DFT results

Compound  Space group  System  Functional  Remark  Result  measured
Si-III  -  neutral silicon vacancy (VSi), 32-atom cell, from the pure elements  DFT (r2SCAN)  -  E_form 2.40 eV  Si (Fd-3m): vacancy formation energy 4 eV (high-purity bulk, sealed in hydrogen atmosphere)
rucklidgeite (PbBi2Te4)  -  ultrathin sheet, 2 layers  DFT (r2SCAN)  -  electron affinity 4.34 eV  -
HfZr3Al12  Amm2  -  DFT (r2SCAN)  -  average bond length from Hf to its 12 closest atoms 2.890 Å  -
TiO (10-10) surface  P-62m  11.4 Å film  DFT (r2SCAN)  doubtful: it includes the strain energy of another functional's geometry  surface energy per unit area 2.23 J m⁻²  -
SiC  Pm  -  DFT-PBE  -  D(E) averaged from about 0.4 eV below to about 0.4 eV above EF 0.101 states/eV per atom  -
In  Im-3m  (110) surface, 8.1 Å film  DFT (LDA)  -  WF 4.19 eV  In (I4/mmm): work function 4.12 eV
NbWTeS3  -  sheet  DFT-PBEsol  doubtful  D(E) averaged from about 0.4 eV below to about 0.4 eV above EF 0.508 states/eV per atom  -
ferroelectric LiNbO3  -  -  BLYP  doubtful: it includes the strain energy of another functional's geometry  formation energy from the elements -2.71 eV atom⁻¹  formation enthalpy -1338 kJ/mol
SnPtS3Se  Pm  vanadium-on-tin substitution, 1 in 4  PBE+D3(BJ)  -  total spin moment per cell 1.074 μB; maximum atom-resolved spin moment 1.282 μB  -
ScInSiGeO7  P1  neutral Ge interstitial, 33-atom cell, from the pure elements  PET-OMat-S (machine-learned potential)  -  E_form 3.66 eV  -
NbZrO4  P-4m2  indium-on-niobium substitution (InNb), under -2.4% of biaxial strain in the (001) plane, 1 in 4  DFT-PBE  doubtful: it includes the strain energy of another functional's geometry  substitution energy E_sub 0.70 eV  -
Sn2SSeTe2  P3m1  iodine-on-tellurium substitution (ITe) (site 2 of 2), 1 in 8  PBE+D3(BJ)  -  substitution energy E_sub -0.78 eV  -